DFT results

formula & space group & system & theory & result & experiment \\
\hline
Th3Al4 & Immm & - & r2SCAN & maximum local magnetic moment 0.18 μB; net magnetization 0.07 T; magnitude of the spin polarization at the Fermi level 9 % & - \\
LiEuAs & Pnma & - & r2SCAN & crystal density 5.91 g cm⁻³; atomization energy per atom 3.42 eV/atom; N(E_F) 0.13 per eV per atom & - \\
MnFeCo2 & F-43m & - & r2SCAN & crystal density 8.16 g cm⁻³; energy above the convex hull of competing phases 178 meV atom⁻¹; atomization energy per atom 4.36 eV/atom; N(E_F) 0.47 per eV per atom & - \\
FeTaTe3 & P21/m & - & r2SCAN+rVV10 & maximum local magnetic moment 2.78 μB; net magnetization 0.00 T; ferromagnetic stabilization energy relative to the lowest competing magnetic order -91 meV per magnetic atom & - \\
SrP2N4 & Cm & - & r2SCAN & crystal density 3.95 g cm⁻³; energy above the convex hull of competing phases 16 meV atom⁻¹; atomization energy per atom 5.00 eV/atom & - \\
C15 ScCo2 & - & - & r2SCAN & energy of antiparallel relative to parallel spins with identical cell and atomic positions 91.4 meV per magnetic atom; Δ(E_AFM − E_FM) per +1% volumetric strain 0.89 meV per magnetic atom; relative volume difference between parallel and antiparallel spin alignments (parallel minus antiparallel) 0.50 %; ferromagnetic moment size normalised to that in the antiparallel configuration 1.15 & - \\
GaPO4 & C2221 & - & r2SCAN & high-frequency dielectric constant ε_∞ (r2SCAN) 2.40 & GaPO4 (P3121): electronic permittivity = 2.57 (optical) \\
RbCaSb & P4/nmm & - & PBE & atomic volume 41.7 Å³ per atom & - \\
ordered Ba1.5Ca0.5AuBi & P42/mcm & - & r2SCAN+rVV10 & shear modulus 19 GPa; Young's modulus E 48 GPa & - \\
CoAlF6 & P-1 & - & r2SCAN+U & atomic volume 11.2 Å³ per atom & - \\
ordered Mg0.5Cd0.5Te & I-42d & - & r2SCAN & crystal density 4.72 g cm⁻³; energy above the convex hull of competing phases 2 meV atom⁻¹; atomization energy per atom 2.64 eV/atom & - \\
TaIr & Pmma & - & PBE & magnetic moment per atom 0.00 Bohr magnetons per atom & - \\
Ba2TaMoO6 & P63/mmc & spin-unpolarized & r2SCAN & crystal density 7.80 g cm⁻³; atomization energy per atom 6.37 eV/atom; N(E_F) 0.481 per eV per atom & - \\
K2SiN2 & Ibam & spin-unpolarized & r2SCAN+rVV10 & bulk modulus B 53 GPa & - \\
Sc2NiSi & P21/m & - & PBE & formation energy -0.70 eV/atom & - \\
Hf3Co4NiB2 & P4/mbm & - & r2SCAN & crystal density 11.51 g cm⁻³; energy above the convex hull of competing phases 48 meV atom⁻¹; atomization energy per atom 6.00 eV/atom; N(E_F) 0.36 per eV per atom & - \\
ThRuSe3 & Pnma & - & r2SCAN+rVV10 & bulk modulus B 100 GPa & - \\
L11 NiCu & R-3m & - & r2SCAN & crystal density 9.33 g cm⁻³; energy above the convex hull of competing phases 39 meV atom⁻¹; atomization energy per atom 4.23 eV/atom; N(E_F) 0.58 per eV per atom & - \\
MgHgSiS4 & I-4 & - & r2SCAN+rVV10 & formation energy -0.86 eV/atom & - \\
ordered Rb0.5Li0.5Si & Fd-3m & - & r2SCAN & magnetic moment per atom 0.00 Bohr magnetons per atom & - \\
Rb2P3 & Fmmm & - & DD-r2SCANH with spin-orbit coupling & DD-r²SCANH E_g(min. direct) − E_g(fundamental) 0.00 eV & - \\
Rh3Sn & Pm-3m & - & PBE & formation energy -0.22 eV/atom & - \\
LuRhPtSi & Cmcm & - & r2SCAN & atomic volume 17.5 Å³ per atom & - \\
Be6Nb2VN9 & P1 & - & r2SCAN & crystal density 4.12 g cm⁻³; atomization energy per atom 5.72 eV/atom & - \\